[r2SCAN meta-GGA] CsCo8Ni12N4 (P4/mmm): bulk modulus = 62 GPa
[r2SCAN+rVV10] SbP6 (C2/m): bulk modulus = 34 GPa
[r2SCAN+rVV10] WMoTe4 (Pmmn): bulk modulus = 40 GPa
[r2SCAN meta-GGA] Ta2GeC (P63/mmc): bulk modulus = 225 GPa
[r2SCAN+U] PbCu3O4 (Pm-3n): bulk modulus = 142 GPa
[r2SCAN meta-GGA] Cs4KVWO4F8 (Pmm2): bulk modulus = 26 GPa
[r2SCAN meta-GGA] Na7EuGa6AlGe5O24(BH4)2 (P1): bulk modulus = 51 GPa
[r2SCAN+rVV10] Na17CaMg18IrBi17 (P4mm): bulk modulus = 29 GPa
[r2SCAN meta-GGA] CsSc2Te2 (I4/mmm): bulk modulus = 26 GPa
[r2SCAN meta-GGA] YBiO4 (P2/c): bulk modulus = 134 GPa
[r2SCAN meta-GGA] La2NS (R-3m): bulk modulus = 103 GPa
[r2SCAN meta-GGA] Mg14InPb (P4/mmm): bulk modulus = 41 GPa
[r2SCAN meta-GGA] YMg2Ni (Cmcm): bulk modulus = 54 GPa
[r2SCAN meta-GGA] Hf3C2P2 (P-3m1): bulk modulus = 180 GPa
[r2SCAN meta-GGA] Ti4MoN5 (I4/m): bulk modulus = 307 GPa
[r2SCAN+U+rVV10] CuCrO4 (P-1): bulk modulus = 81 GPa
[r2SCAN meta-GGA] Ni2B (I4/mcm): bulk modulus = 277 GPa [experiment: bulk modulus = 236.8 GPa (powder, high-pressure X-ray diffraction)]
[r2SCAN meta-GGA] hexagonal Y2O2S (P-3m1): bulk modulus = 127 GPa
[r2SCAN+rVV10] InAl3Sb4 (Pmn21): bulk modulus = 54 GPa
[r2SCAN meta-GGA] Zr35TiNi11BiN12 (Pmm2): bulk modulus = 161 GPa
[r2SCAN meta-GGA] LiY4Si3 (I4/mcm): bulk modulus = 71 GPa
[r2SCAN+rVV10] NaBeAlTe3 (Cc): bulk modulus = 38 GPa
[r2SCAN meta-GGA] CaTh(PO4)2 (Pnma): bulk modulus = 91 GPa
[r2SCAN meta-GGA] Ba3In2N4 (C2/c): bulk modulus = 72 GPa